First-principles data

silver lead tin chloride (Ag2PbSnCl6) (R3), Zn-for-Ag substitution (site 2 of 2), 25% Zn substitution
functional: DFT-PBEsol
lattice constant a: 6.965 Å
lattice constant c: 19.00 Å
mean distance from the doped site to its 6 nearest neighbours: 2.588 Å
change in volume per atom: -0.290 %

magnesium molybdenum oxide (Mg2Mo3O8) (P6_3mc)
functional: DFT (r2SCAN)
remark: doubtful: a label or description may not fit the structure that was computed
lattice constant a: 5.751 Å
lattice constant c: 10.34 Å
experiment: a = 5.763, c = 9.877 Å (293 K, diffraction)

hafnium iron germanide (HfFe4Ge6) (I-42m), Ti-for-Hf substitution, on 1 of 4 sublattice sites
functional: DFT (r2SCAN)
lattice constant a: 6.059 Å
lattice constant c: 8.661 Å
mean distance from the doped site to its 16 nearest neighbours: 3.023 Å
change in volume per atom: -0.331 %

CdSnSCl2 (Cmcm), O substituting for Cl, 1 in 12
functional: r2SCAN+rVV10
lattice constant a: 3.977 Å
lattice constant b: 12.71 Å
lattice constant c: 9.514 Å
mean distance from the doped site to its 3 nearest neighbours: 2.148 Å
change in volume per atom: -2.585 %

MnAsS4, Si-for-As substitution in a sheet, on 1 of 6 sublattice sites
functional: DFT (r2SCAN)
lattice constant a: 3.390 Å
lattice constant b: 5.920 Å
height between the outermost atoms: 2.729 Å
mean distance from the doped site to its 6 nearest neighbours: 2.311 Å
change in area per atom: -0.750 %

La2Ru3Fe (R-3m)
functional: DFT-PBEsol
lattice constant a: 5.456 Å
lattice constant c: 12.45 Å

uranium ruthenium silicide (URu2Si2) (I4/mmm)
functional: DFT-PBEsol
remark: not the ground state
lattice constant a: 4.100 Å
lattice constant c: 9.474 Å
density: 10.35 g/cm³
mean distance to the nearest neighbour: 2.518 Å
shortest distance between two atoms: 2.365 Å
experiment: a = 4.12, c = 9.5 Å (tetragonal), density = 10.1 g/cm³ (body-centred tetragonal)

hafnium silicide (Hf2Si) (P-62m)
functional: DFT (r2SCAN)
lattice constant a: 7.262 Å
lattice constant c: 3.716 Å
density: 11.30 g/cm³
mean distance to the nearest neighbour: 2.740 Å
shortest distance between two atoms: 2.627 Å
experiment: Hf2Si (tetragonal, I4/mcm): density = 11.7 g/cm³ (calculated from lattice constants)